According to r²SCAN+SOC, ZrPo [#194] (uniaxial [1-100] strain of +1.5%) has a mean atomic volume of 26 Å³ per atom. As measured, unstrained ZrPo (P63/mmc) has a volume of 24.30 Å³/atom (diffraction). According to DFT (PBEsol), Mn2IrO4 [#74] (ordering with Imma symmetry, 46% of pairs unlike) (remark: not the ground state) has a mean atomic volume of 11 Å³ per atom. At the r²SCAN+rVV10 level, SnSc4Te7 [P-3m1] shows an average electron effective mass of 0.73 m_e. At the SCAN level, Re3Ir [Pm-3m] (-2% biaxial strain in the (001) plane) shows a mean atomic volume of 14 Å³ per atom. At the HSE03 level, A15 V3Au [#223] shows a density of states within about 0.2 eV of the Fermi energy of 1.107 states/eV per atom, a VRH shear modulus G of 100.4 GPa, a VRH-averaged elastic modulus E of 260.5 GPa, a c11 of 430.4 GPa, a c12 of 106.1 GPa and a c44 of 72.07 GPa. At the DFT (r2SCAN) level, HfIrSi [P-62m] shows an E_form of -1.1 eV/atom. According to hybrid DFT (HSE06), MgS [F-43m] has a mean atomic volume of 23 Å³ per atom. Experiment gives MgS (Fm-3m) a volume of 17.61 Å³/atom (diffraction). At the DFT (PBEsol) level, Nb2CoSi3 [Cmmm] shows a calculated band gap Eg of 0.0 eV.